Simulation summary

At the PBEsol level, a neutral ruthenium-on-silicon antisite defect in Sc3Ru4Si (scandium ruthenium silicide) (P4/mmm, no. 123) (32-atom supercell, referenced to the pure elements) shows a ΔE_f of 2.46 eV.
In experiments on ScCu2Ga (Fm-3m), a = 6.158 Å (diffraction). At the r2SCAN level, Heusler ScCu2Ga (Fm-3m, no. 225) shows a unit cell dimension a of 6.132 Å, a theoretical density of 6.966 g/cm^3, a nearest-neighbor distance averaged over all atoms of 2.655 Å and a min. internuclear distance of 2.655 Å.
At the r2SCAN+SOC level, the V-Rh compound VRh2 (Fmmm, no. 69) shows a DOS near E_F (about ±0.4 eV) of 1.100 states/eV per atom.
According to r2SCAN+SOC, the (001) surface plane of V2WSi6 (vanadium tungsten silicide) (C222, no. 21) (d_slab = 12.7 Å) has a DOS near E_F (about ±0.2 eV) of 0.477 states/eV per atom, a largest local spin magnetic moment μ_spin of 1.417 Bohr magnetons and a largest orbital moment magnitude on any atom of 0.021 Bohr magnetons.
At the LDA level, zinc cyanamide (R-3m, no. 166) shows a conduction-band effective mass of 0.70 mₑ.
At the HSE06 level, the (100) surface of BaMg2O3 (Immm) (8.9 Å film) shows an E_vac − E_CBM of 1.53 eV.
At the PBEsol level, the Ca-Rh-Zn compound Ca3RhZn3 (P-1, no. 2) shows a unit cell dimension a of 4.120 Å, a lattice constant b of 5.735 Å and a lattice parameter c of 14.61 Å.
At the PBEsol level, substitutional tin on the titanium site in Ti-Pd compound TiPd2 (I4/mmm, no. 139) (1 out of 9) shows a DOS near E_F (about ±0.4 eV) of 0.627 states/eV per atom.
At the HSE06 level, the (100) surface plane of Sr2CoTcO6 (strontium cobalt technetium oxide) (I4/m, no. 87) (d_slab = 10.9 Å) (remark: not the ground state) shows a magnetization M of 0.20 μB/atom.
At the HISS level, the (10-10) surface plane of V2GaC (vanadium gallium carbide) (P63/mmc, no. 194) (d_slab = 12.6 Å) shows a workfunction of 3.77 eV.
According to r2SCAN, a neutral lithium interstitial in Fr2GeAs2 (C2/c, no. 15) (30-atom supercell, referenced to the pure elements) has a ΔE_f of 0.58 eV.
According to SevenNet-l3i5 (machine-learned potential), Sc3Sb2S (P-3m1) has an isotropic shear modulus μ (Hill approximation) of 32.43 GPa, a modulus of elasticity (Hill average) of 85.17 GPa, an elastic stiffness c11 of 116.0 GPa, an elastic stiffness c12 of 49.98 GPa, an elastic stiffness c13 of 62.39 GPa and an elastic stiffness c33 of 101.5 GPa.
According to HSE06, substitutional copper on the tantalum site in L12 TaRh3 (1 out of 8) has a substitutional energy of 3.50 eV.
According to PBEsol, Fe2Co3Ge (P-3m1) (remark: doubtful) has a DOS near E_F (about ±0.4 eV) of 0.929 states/eV per atom and a spin polarization around the Fermi energy of -56.65 %.
At the r2SCAN level, substitutional platinum on the nickel site in Zr-Ni-Bi compound ZrNiBi (F-43m, no. 216) (1 out of 8) shows a unit cell dimension a of 6.282 Å, a mean distance between the dopant and its 8 nearest neighbours of 2.806 Å and a change in average atomic volume of 2.056 %.
According to mBEEF, the (100) surface plane of Ca-Mg-Pd compound Ca2MgPd2 (Immm, no. 71) (d_slab = 8.6 Å) has a DOS near E_F (about ±0.2 eV) of 0.492 states/eV per atom.
At the HSE06 level, InGaAl2P4 (indium gallium aluminum phosphide) (P2221, no. 17) shows a theoretical largest spacing between adjacent energy levels near the Fermi level of 2.191 eV and a theoretical E_LUMO − E_HOMO of 2.191 eV.
According to r2SCAN, Nb3WO6 (niobium tungsten oxide) (P1, no. 1) (remark: doubtful: the cell's symmetry or starting geometry may have kept it from a lower structure) has a DOS near E_F (about ±0.4 eV) of 0.610 states/eV per atom.
At the MACE-MPA-0 (machine-learned potential) level, the (11-20) surface plane of indium(III) sulfide (R-3c, no. 167) (d_slab = 6.6 Å) shows a γ_surf of 0.35 J m⁻².
According to HSE06@PBE, the (11-20) surface plane of MgS2 (magnesium sulfide) (R-3m, no. 166) (d_slab = 5.9 Å) has a theoretical lowest direct band-gap energy E_dir of 2.392 eV.
According to DD-RSH-CAM, substitutional manganese on the scandium site in rhombohedral ScCuO2 (1 out of 13) has a net μ_spin per cell of 4 Bohr magnetons.
At the PBEsol level, the (10-10) surface plane of Hf-Ir-Au-Al compound Hf3IrAu2Al3 (P-62m, no. 189) (d_slab = 17.3 Å) shows a workfunction of 3.75 eV.
According to mBEEF, Sr2CdTeO6 (C2/m, no. 12) (remark: doubtful: it includes the strain energy of another functional's geometry) has a heat of formation of -2.21 eV/atom.
According to r2SCAN, Y3ScRh4Te4 (yttrium scandium rhodium telluride) (P-43m, no. 215) has an atomic volume of 22.4 Å^3/atom.